First-principles data

1. Cd2 Hg2 Se1 Te3 (R3m): DFT (PBE) volume 35 Å³/atom
2. C2 Si1 Ta1 (P3m1): DFT (PBEsol) volume 12 Å³/atom
3. C3 Ge1 Si3 Sn1 (P3m1): RPBE density of states within about 0.4 eV of the Fermi level 0.142 states/eV per atom
4. SnSi5C6 (C2), at 15 GPa: DFT (PBE) mean electron effective mass 0.29 m_e
5. rocksalt InN (Fm-3m): SevenNet-l3i5 (machine-learned potential) volume 13 Å³/atom; vs lab value: InN (P63mc): volume 15.39 Å³/atom (diffraction)
6. β-MnO2 (P42/mnm), -1.2% biaxial strain in the (001) plane: DFT (PBEsol) net magnetic moment 0.0 μB/atom
7. Co1 Ni1 Si4 (R-3m): DFT (PBEsol) volume 13 Å³/atom
8. As1 Ga4 N3 (Pmm2), under +2.25% shear between [010] and [100]: GFN1-xTB (tight binding) energy relative to the unstrained cell 0.732 meV/atom, shear stress 0.686 GPa
9. Al2 Bi1 O6 Ru1 (R3): DFT (r2SCAN) density of states within about 0.2 eV of the Fermi level 0.399 states/eV per atom, spin polarisation near the Fermi level -99.99 %, largest spin moment on one atom 0.807 μB
10. Ag1 Cu1 O4 (Amm2): DFT (PBE) density of states within about 0.2 eV of the Fermi level 0.810 states/eV per atom
11. cubic HfO₂: DFT (PBE) energy relative to the Pca21 structure 61.73 meV/atom
12. CrCl3, sheet: MACE-MPA-0 (machine-learned potential) (remark: without LO-TO splitting) highest zone-center phonon frequency 354 cm-1
13. Cu2 Mg1 O4 Ti1 (P-6m2): MS2 (remark: doubtful: it includes the strain energy of another functional's geometry) formation energy -1.7 eV/atom
14. Al1 Ga1 In1 P3 (P3m1), ordering with P3m1 symmetry, 50% of pairs unlike: DFT (PBEsol) energy relative to the P3m1 order with 33% unlike pairs -8.306 meV/atom
15. Be2 Si1 (Fm-3m), (001) plane strained biaxially by +1%: DFT (r2SCAN) density of states within about 0.2 eV of the Fermi level 0.119 states/eV per atom, energy relative to the unstrained cell 0.973 meV/atom, mean in-plane stress, positive in tension 1.380 GPa
16. Ge1 Si1 (P3m1), (0001) plane strained biaxially by +3.6%: B3PW91 calculated smallest direct gap 1.048 eV
17. Se2 Ta1 (P6₃/mmc): PBE+D3(BJ) lattice constant a 3.423 Å, lattice constant c 12.70 Å, density 8.734 g/cm³, mean distance to the nearest neighbour 2.595 Å; vs lab value: a = 3.436 Å (2H (C27)), density 8.669 g/cm³ (2H)
18. Al1 In2 N5 Sc2 (Imm2): SevenNet-0 (machine-learned potential) formation energy -0.9 eV/atom
19. Mg1 S2 Sr1 (R-3m): DFT (PBE) (remark: doubtful; without LO-TO splitting) highest zone-center phonon frequency 349 cm-1
20. Zr6CN5 (C2/m): DFT (PBEsol) volume 12 Å³/atom
21. ZrGeO4 (Pmn21): DFT (PBE) volume 11 Å³/atom; vs lab value: ZrGeO4 (I41/a): volume 10.41 Å³/atom (diffraction)
22. w-AlN, uniaxial strain ε = +0.8% along [0001]: MEAM (force field) energy relative to the unstrained cell 0.501 meV/atom, uniaxial stress, positive in tension 1.956 GPa
23. Al2 Ni1 (I4/mmm): PW91 density of states within about 0.2 eV of the Fermi level 0.255 states/eV per atom, mean Fermi velocity 8.203 10⁵ m/s
24. K1 O3 Ti1 (P4mm): DFT (PBE) volume 15 Å³/atom
25. beta-quartz GeO2 (P6222): DFT (PBEsol) (remark: without LO-TO splitting) highest zone-center phonon frequency 1005 cm-1; vs lab value: GeO2 (rutile-type, P42/mnm): highest zone-centre phonon 873 cm⁻¹ (300 K, micro-Raman spectroscopy)
26. Ge1 O8 Sn2 Ti1 (Cmm2), in the unit cell of HfSn₂GeO₈: DFT (r2SCAN) mean electron effective mass 0.97 m_e
27. Al2 Cu2 Ti3 (I4mm), (001) plane strained biaxially by -1.5%: MACE-MPA-0 (machine-learned potential) volume 15 Å³/atom
28. Ba1 Cu1 Ni1 P2 (I-4m2): MACE-MPA-0 (machine-learned potential) formation energy -0.7 eV/atom
29. wurtzite AlSb: revPBE elastic constant C33 103.2 GPa, elastic constant C44 24.41 GPa
30. O6 Si2 Zr1 (C2), uniaxial strain ε = +2.4% along [010]: DFT (PBEsol) longest distance from Zr to its first shell of neighbours 1.948 Å, mean transverse strain 0.091 %
31. Bi1 Ge1 In1 Te4 (I-4m2), at 6 gigapascals: DFT (PBE) (remark: doubtful) density of states within about 0.2 eV of the Fermi level 0.262 states/eV per atom
32. O3 W1 (Pm-3m): WC (remark: without LO-TO splitting) highest zone-center phonon frequency 596 cm-1